Computed values

PdAuSn8 (C222, #21) (ε_biax = -1% in the (001) plane) was studied in GGA-PBE, where its average volume per atom equals 26 Å3/atom.
NiZnO2 (Cm) was studied in GGA-PBEsol (remark: not the ground state), where its average volume per atom equals 11 Å3/atom.
Within PET-OMAD-S (machine-learned potential), hcp Mg (P6_3/mmc, #194) (ε_biax = +2% in the (0001) plane) is found to have an average volume per atom of 23 Å3/atom. Measurements on unstrained Mg (P63/mmc) find a volume of 23.79 Å³/atom (diffraction).
Nb2Se5 (I4/mmm, #139) was studied in GFN1-xTB (tight binding) (remark: doubtful: it relaxed to a cell whose proportions differ from the given one's by over 8%), where its average volume per atom equals 37 Å3/atom.
Within rVV10, Pb2SiN2Cl2 (C2/m, #12) (at 4 gigapascals) is found to have an average volume per atom of 20 Å3/atom.
Within SevenNet-0+D3(BJ) (machine-learned potential), Ga4PSb3 (P-4m2) is found to have an average volume per atom of 26 Å3/atom.
Sr2HfZrO6 (P4/m, #83) was studied in GGA-PBEsol, where its average volume per atom equals 14 Å3/atom.
Within GGA-PBE, BaSrZr2O6 (Fm-3m, #225) is found to have an average volume per atom of 15 Å3/atom.